Simulation summary

When a neutral S vacancy in CoSbS in P213 (24-atom cell, from the pure elements) is calculated with MS2 (remark: doubtful: it includes the strain energy of another functional's geometry), the formation energy is 3.39 eV.
When V6BiSb3 in R3m is calculated with DFT-PBEsol, the E_form is -0.11 eV atom⁻¹.
We ran DFT (LDA) on In3GaN4 in P63mc and found that its a-axis lattice constant is 6.817 Å and its c is 5.529 Å.
We ran MACE-MPA-0+D3(BJ) (machine-learned potential) on In5GaAs6 in Pm and found that its cell volume per atom is 27.8 Å³/atom.
We ran SevenNet-0 (machine-learned potential) on the point defect V(Y)^{×} in Y2BiO2 in I4/mmm (25 atoms per supercell, pure elements as reference) and found that its formation energy is 5.56 eV.
We ran DFT-PBEsol on a (100) slab of GaAlN2 in Pmn21 (6.3-Å-thick slab) and found that its nearest-neighbor distance averaged over all atoms is 1.840 Å, its distance between the top and bottom atomic planes of the slab is 4.806 Å and its closest atom–atom distance is 1.790 Å.
We ran DFT-PBEsol on Hf3TiO8 in C222 and found that its highest zone-center phonon frequency of the computed cell is 835.8 cm⁻¹ and its ΔH_mix relative to TiO2 (I41/amd) and HfO2 (I41/amd) is 16.02 meV per atom.
When Al3SbAs2 in Cmc21 is calculated with PET-MAD-S 1.6 (machine-learned potential), the E_form is -0.47 eV atom⁻¹.
When the point defect I(Te) (next to 1 Bi and 2 Sb) in a sheet of BiSbTe3 (substitution level 1/12) is calculated with DFT-PBE (remark: doubtful), the net spin magnetisation per cell is 0.304 μB and the maximum local spin moment is 0.022 μB.
When a (110) slab of CsCl-type MgLi (9.7-Å-thick slab) is calculated with DFT-PBEsol, the computed band-gap energy is 0.00 eV.
We ran RPBE on the (10-10) surface of Pb3S2Se in P-3m1 (11.0 Å film) (remark: doubtful: it includes the strain energy of another functional's geometry) and found that its E_surf is 0.27 J/m².
When the point defect In(i)^{×} in InAl2As3 in P3m1 (54 atoms per supercell, pure elements as reference) is calculated with DFT-PBEsol (remark: doubtful), the formation energy is 3.16 eV.
When a thin film exposing the (100) face of Ni2MnGa (approximately 8 Å in thickness, {110}-oriented with respect to the parent tetragonal axes) is calculated with DFT (r2SCAN), the density of states N(E) averaged over approximately E_F ± 0.2 eV is 0.565 states/eV per atom, the spin polarisation of the electronic states near the Fermi level is -21.35 % and the maximum local spin moment is 4.104 μB.
When a neutral Hf vacancy (site 2 of 2) in Hf2N2ClBr in R3m (24-atom cell) is calculated with DFT (LDA), the net spin magnetisation per cell is 1.938 μB and the maximum local spin moment is 0.348 μB.
When the (0001) surface of C40 TaSi2 in P6422 (8.7 Å film) is calculated with DFT-PBE, the density of states N(E) averaged over approximately E_F ± 0.2 eV is 0.725 states/eV per atom.
When NaCuO2 in C2/m is calculated with MACE-MPA-0 (machine-learned potential), the cell volume per atom is 12.3 Å³/atom. When NaCuO2 (C2/m) is measured, the volume is 11.44 Å³/atom (diffraction).
When the point defect Pt(Ni) in cubic Laves phase HfNi2 (substitution level 1/16) is calculated with DFT (LDA), the density of states N(E) averaged over approximately E_F ± 0.4 eV is 0.777 states/eV per atom.
When a (11-20) slab of SnAl2 in P6222 (11.2-Å-thick slab) is calculated with DFT-PBEsol, the E_vac − E_F is 4.21 eV.
We ran r2SCAN+D3(BJ)-ATM on the point defect V(Sc)^{×} in ScAgSn in P31m (27 atoms per supercell, pure elements as reference) (remark: doubtful: it includes the strain energy of another functional's geometry) and found that its formation energy is 2.81 eV.
When the point defect O(i)^{×} in Hf2ZrTiO8 in Pm (24 atoms per supercell, pure elements as reference) is calculated with MACE-MPA-0 (machine-learned potential), the formation energy is 1.70 eV.
When a (001) slab of germanium (Ge) (H-terminated 7.2 Å slab) is calculated with DFT (LDA), the CBM depth below vacuum is 3.56 eV.
When the (11-20) surface of MgCd2Zn2Te5 in R3m (4.5 Å film) is calculated with DFT (r2SCAN), the CBM depth below vacuum is 3.03 eV.
When a (001) slab of C49-titanium disilicide (5.4-Å-thick slab) is calculated with MACE-MPA-0 (machine-learned potential), the E_surf is 1.84 J/m².
We ran r2SCAN+D3(BJ) on Ga4TeSe2S in Cm and found that its directional harmonic mean hole mass ⟨1/m_h*⟩⁻¹ is 0.352 m0, its arithmetic mean of the Voigt and Reuss shear moduli is 18.81 GPa, its E_VRH is 46.62 GPa, its ΔH_mix relative to Ga4Se3S (Cm) and Ga4Te3S (Cm) is 14.39 meV per atom and its Poisson's ratio (Voigt–Reuss–Hill average) is 0.239.